DFT results

crystal & symmetry & system & experiment & method & remark & result \\
\hline
tetragonal Ba$_2$Se$_3$ & I4$_1$md & Se-site As (5-fold site), site fraction 1/18 & - & r2SCAN0 & - & computed widest gap near the Fermi level 1.896 eV; computed gap between filled and empty levels 1.896 eV; net spin moment of the cell 1 μB; largest spin moment on one atom 0.355 μB \\
tetragonal Cd$_2$OSe & I$\bar{4}$2d & Cd-site Ag, site fraction 1/16 & - & r2SCAN+D3(BJ) & - & net spin moment of the cell 1 μB; largest spin moment on one atom 0.223 μB \\
triclinic Cd$_2$SnPbAs$_2$Sb$_2$ & P1 & - & - & DFT-PBEsol & - & volume 32 Å³ per atom \\
tetragonal TiRu$_5$Al$_4$ (110) & P4/mmm & 8.5 Å thin film & - & DFT-PBEsol & - & work function 4.7 eV \\
tetragonal ordered Ba$_{0.5}$Sr$_{0.5}$Sn$_{0.5}$Ge$_{0.5}$N$_2$ & I$\bar{4}$ & - & - & DFT (r2SCAN) & - & electron effective mass 0.30 electron masses \\
monoclinic In$_6$AlP$_2$As$_5$ & Cm & neutral antisite Al on the P sublattice (next to 4 In), cell size N$_{atoms}$ = 42 & - & DFT (r2SCAN) & doubtful: the moment doesn't fit the electron count, so bands are partly filled on this k-mesh & net spin moment of the cell 1 μB; largest spin moment on one atom 0.154 μB \\
tetragonal Rh$_5$Zn & P4/mmm & - & - & SevenNet-0 (machine-learned potential) & - & bulk modulus 194 GPa \\
tetragonal In$_4$GeS$_3$ (100) & I4/mmm & 5.6 Å thin film & - & DFT (r2SCAN) & doubtful & density of states within about 0.2 eV of the Fermi level 0.241 states/eV per atom \\
rhombohedral Au$_4$AgZn$_2$Al & R$\bar{3}$m & neutral antisite Au on the Ag sublattice, cell size N$_{atoms}$ = 32 & - & DFT (r2SCAN) & - & mean outward shift of the defect site's first shell of neighbours 0.009 Å; largest shift of a host atom 0.040 Å \\
orthorhombic ordered Ba$_{0.5}$Ca$_{0.5}$SnO$_3$ & Pmn2$_1$ & neutral antisite Ca on the Ba sublattice, 40-site supercell, all Δμ = 0 relative to the elemental phases & - & DFT (r2SCAN) & - & formation energy -0.1 eV \\
RbSO2H & C2/m, monoclinic & F at the O position (F_O) (site 2 of 3), on 1 of 16 sublattice sites & - & DFT-PBEsol & - & net spin moment of the cell 1 μB; largest spin moment on one atom 0.180 μB \\
trigonal ordered Cd$_{0.75}$Hg$_{0.25}$S$_{0.5}$Te$_{0.5}$ (11$\bar{2}$0) & P3m1 & 10.9 Å thin film & - & DFT-PBEsol & - & ionization energy 5.2 eV \\
rhombohedral MgLa$_2$FeO$_6$ & R$\bar{3}$ & neutral O vacancy, cell size N$_{atoms}$ = 40 & - & DFT (r2SCAN) & - & density of states within about 0.4 eV of the Fermi level 0.081 states/eV per atom; spin polarisation near the Fermi level 76.15 %; net spin moment of the cell 18 μB; largest spin moment on one atom 3.998 μB \\
InBi3Te4 & I4/mmm & (100) surface, 12.8 Å film & - & SevenNet-l3i5 (machine-learned potential) & - & surface energy 0.1 J/m² \\
orthorhombic BeGeN$_2$ (100) & Pna2$_1$ & 12.9 Å thin film & bulk BeGeN2 (Pmc21): band gap 4.9 eV (powder, diffuse reflectance) & HISS & - & computed smallest direct gap 3.337 eV \\
ZrRuI6 & P31m & Sc substituting for Zr, 1 in 6 & - & r2SCAN+D3(BJ) & - & net spin moment of the cell 1 μB; largest spin moment on one atom 0.265 μB \\